MgSi [P21/m]; GGA-PBEsol; energy of formation -0.06 eV per atom
(101)-oriented Cd3Bi4Sb2 surface [P-1]; r²SCAN+rVV10; surface energy 0.50 J/m²
(123)-oriented Ca3Zn3Ga8 surface [Immm]; r²SCAN; work function 3.93 eV
CaIr2GaGe [I4mm]; r²SCAN; shear modulus 62 GPa; Young's modulus 160 GPa
BaMg2O3 [Cmc2_1], non-spin-polarized; r²SCAN; energy of formation -2.81 eV per atom
(11-20)-oriented Ta2Be17 surface [R-3m]; r²SCAN; surface energy 2.72 J/m²
YB12 [Fm-3m], (331) surface; r²SCAN+rVV10; surface energy 3.05 J/m²
Cs6SBr4 [R-3c]; TDDFT on the F centre (PBE0, in an embedded cluster); mean energy of the F centre's absorption band by TDDFT 1.68 eV; photon energy of the lowest part of the F centre's band by TDDFT 1.442 eV; splitting of the F centre's band by TDDFT 0.53 eV
Y2Sc3Rh2 [C2/c], (20-1) surface; r²SCAN; surface energy 1.33 J/m²
2H-TaSe2 [P63/mmc]; r²SCAN+rVV10; energy of formation -0.94 eV per atom
Mn4Fe2Ga3 [P-3m1]; r²SCAN; largest atomic moment 3.48 μB; magnetisation 1.80 T; size of the spin polarisation at Fermi level 35 %; lead of parallel spins over the best other order 20 meV per magnetic atom
Cd3V2O8 [Pmc2_1]; r²SCAN; energy of formation -2.02 eV per atom
CuC6O2NH4 [Fdd2]; r²SCAN+rVV10; volume 10.4 Å³ per atom [measured: volume 11.05 Å³/atom (296 K, diffraction)]
ScNi4Au [F-43m]; r²SCAN; computed band gap 0.00 eV
(11-23)-oriented Hf3N surface [R-3c]; the study of adsorption in HSE06 (starting from r²SCAN's structures); adsorption energy of H by HSE06 -1.50 eV
ScPtCd [P-62m]; r²SCAN; density 10.13 g/cm³; energy above competing phases 65 meV/atom; cohesive energy 4.41 eV/atom; states at Fermi level 0.84 per eV per atom
(001)-oriented BiSe2 surface [C2/m]; r²SCAN+rVV10; semilocal electron affinity 4.10 eV; semilocal ionisation energy 4.97 eV
Zn5Se4S [I-4]; r²SCAN+rVV10; density 5.14 g/cm³; energy above competing phases 3 meV/atom; cohesive energy 3.07 eV/atom
matlockite-type PbIF, scheme: MBD-FI, parts: layers; HSE06+MBD-FI (on r²SCAN+rVV10's structures); exfoliation energy in HSE06+MBD-FI 10.3 meV/Å²
Ba6PtTi5O18 [P3m1]; HSE; energy of formation -2.96 eV per atom
Lu7YTa8O32 [C2]; r²SCANh; net moment 0.00 μB per atom
FeGeSi30 [P1]; evGW0; computed band gap 0.95 eV
TbGa3(BO3)4 [R32]; HSE (remark: without spin-orbit coupling); least vertical distance from the electrons' band to the next, near its edge, in HSE06, up to 5 eV 0.78 eV
ZnGaON [Pmn2_1]; r²SCAN+rVV10; density 5.96 g/cm³; cohesive energy 4.28 eV/atom